First-principles data

DFT-r2SCAN gives RbTi2NbBi4 (space group C2/m) a volume of 28.2 Å³ per atom.
DFT-r2SCAN predicts that CaZrS₂ (space group R3̄m, rhombohedral) has a volume of 19.8 Å³ per atom.
r2SCAN+rVV10 predicts that Hg3O2(NO3)2 (space group R-3m) has a volume of 13.2 Å³ per atom. Experiment gives Hg3O2(NO3)2 (Pbca) a volume of 14.07 Å³/atom (diffraction).
r2SCAN+rVV10 gives BS (space group I4/m, tetragonal) a volume of 13.5 Å³ per atom.
DFT-r2SCAN predicts that Cs₂ZrSeCl₄ (space group Cmcm, orthorhombic) has a volume of 37.3 Å³ per atom.
DFT-PBEsol predicts that SrZn₂ (space group Imma, orthorhombic) has a volume of 22.5 Å³ per atom. Measurements on it find a volume of 24.28 Å³/atom (diffraction).
DFT-PBEsol gives NbAl₃B₈ (space group P6/mmm, hexagonal) a volume of 8.6 Å³ per atom.
DFT-r2SCAN gives AuThN (space group P4/nmm, tetragonal) a volume of 20.8 Å³ per atom.